| formula | symmetry | case | functional | remark | result | measured |
|---|---|---|---|---|---|---|
| MnNiO4Si | Pnma | - | r2SCAN | - | total magnetic moment per atom 0.0 μB/atom | - |
| Sr4V2AgO9 | Fmm2 | - | r2SCAN | - | maximum local spin moment 0.570 μ_B | - |
| SSe3W2 | - | 2D sheet, +1.6% uniaxial strain in its plane, at right angles to a shortest lattice vector, other dimensions held | HSE06@PBE | doubtful | E_vac − E_CBM 3.6 eV | - |
| InS6Sb3 | - | 2D sheet | PBEsol | - | avg. NN distance rNN 2.621 angstrom; separation of the outermost nuclei along the surface normal 6.355 angstrom; lattice constant a 3.837 angstrom; cell length b 6.710 angstrom; average first-shell bond length around the S site 2.735 angstrom | - |
| HfSSe | - | 2D sheet | PBE | doubtful | avg. NN distance rNN 2.596 angstrom | - |
| Cr2S3 | R-3 | - | LDA | - | lattice constant a 5.673 angstrom; c-axis length 15.96 angstrom; crystal density 4.484 g/cm³; avg. NN distance rNN 2.304 angstrom; minimum distance from Cr to its nearest neighbors 2.302 angstrom; maximum distance from Cr to its first-shell neighbors 2.341 angstrom | a = 5.939, c = 16.65 Å (rhombohedral), density = 3.77 g/cm³ (rhombohedral) |
| rock-salt SbSn | Fm-3m | - | PET-OMat-S (machine-learned potential) | - | volume 30 Å³/atom | volume = 28.79 Å³/atom (diffraction) |
| HfSiV | F-43m | - | PBE | - | volume 19 Å³/atom | - |
| CoNi3Si2 | P21/m | - | PBE | - | DOS within ~0.4 eV of EF 0.510 states/eV per atom | - |
| MgSnO3 | Pnma | - | MACE-MPA-0 (machine-learned potential) | - | formation energy from the elements -2.2 eV atom⁻¹ | - |
| Fe2PdPt | I4/mmm | - | LDA | - | total magnetic moment per atom 1.6 μB/atom | - |
| simple cubic Sb | - | - | r2SCAN | - | volume 30 Å³/atom | volume = 31.55 Å³/atom (diffraction) |